## orthorhombic AgBiS (Pnma)
PET-OMat-S (machine-learned potential) results
formation energy: -0.1 eV/atom

## Ba2LaAsO6 (C2/m)
MACE-MPA-0 (machine-learned potential) results
lowest optical phonon at the zone centre (negative if imaginary): 71.09 cm⁻¹

## orthorhombic Ti₂MoPd₃Ge₃ (Amm2)
LDA (VWN) results
density of states within about 0.2 eV of the Fermi level: 0.780 states/eV per atom

## spinel sodium wolframate
LDA results
volume: 13 Å³/atom
expt.: volume 13.59 Å³/atom (298 K, diffraction)

## monoclinic PbCd₂SeS₂ (Cm)
r2SCAN results
remark: doubtful: the cell and its end members may not have kept one structure
energy of mixing from PbCd2S3 and PbCd2Se3 in the Imm2 structure: -1.601 meV/atom

## SrCaSe6 (P-4), on the lattice of SrCaS6
HSE06 results
calculated smallest direct gap: 2.043 eV

## CdBe2STe2 (C222)
r2SCAN results
volume: 21 Å³/atom

## cubic Mn₂CoGa (F4̄3m), +1.6% biaxial strain in the (111) plane
PBEsol results
remark: doubtful
calculated band gap: 0.0 eV
expt.: unstrained Mn2CoGa (F-43m): band gap 0 eV (metallic, no gap)

## orthorhombic Ti₃VCN₃ (Pmm2)
PBEsol results
remark: without LO-TO splitting
highest zone-center phonon: 698 cm-1

## orthorhombic iron platinum (Pmma)
LDA results
magnetic moment: 0.0 μB/atom
expt.: FePt (P4/mmm): saturation moment per atom 1.7 μB (magnetization)

## orthorhombic CoPt (Pmma)
EAM (force field) results
remark: not the ground state
volume: 13 Å³/atom
expt.: CoPt (P4/mmm): volume 13.34 Å³/atom (diffraction)

## SrYAu2Ga2 (P-3m1)
MACE-MPA-0 (machine-learned potential) results
bulk modulus: 55 GPa

## tetragonal YTiC (P4/nmm), on the lattice of YTiO
HSE06 results
density of states within about 0.2 eV of the Fermi level: 0.439 states/eV per atom

## orthorhombic Mo₂Pb₃Sb (Fmm2)
LDA results
volume: 22 Å³/atom

## In2SnI4 (C2/m)
HSE06 results
calculated smallest direct gap: 2.334 eV
hole mass (harmonic mean over directions): 0.641 m_e

## hexagonal HfNi₆Al (P6̄m2)
HSE06 results
calculated band gap: 0.0 eV

## tetragonal CaLa₂Ga (P4mm)
SCAN results
density of states within about 0.2 eV of the Fermi level: 0.922 states/eV per atom
mean Fermi velocity: 2.566 10⁵ m/s

## orthorhombic HfSiGe₂O₈ (Cmmm)
LDA results
hole mass (harmonic mean over directions): 1.688 m_e

## CuSiSO2 (Pmc21), at 1 GPa
HSE06+D3(BJ) results
largest spin moment on one atom: 0.560 μB

## chalcopyrite zinc tin diphosphide (I4̄2d), -1% biaxial strain in the (001) plane
PBEsol results
calculated band gap: 0.8 eV
expt.: unstrained ZnSnP2 (chalcopyrite, I-42d): band gap 1.66 eV (at Γ)

## monoclinic NaGaSe₂O₈ (C2/m)
r2SCAN results
electron effective mass: 0.51 m_e

## cubic LuCu₄In (F4̄3m), +2.4% biaxial strain in the (001) plane
HSE06 results
lowest optical phonon at the zone centre (negative if imaginary): 99.65 cm⁻¹

## Cs3AgO (P63/mmc)
AM05 results
remark: doubtful: it includes the strain energy of another functional's geometry
formation energy: -0.6 eV/atom

## KNaLiVTe4 (I-4)
WC results
calculated band gap: 0.3 eV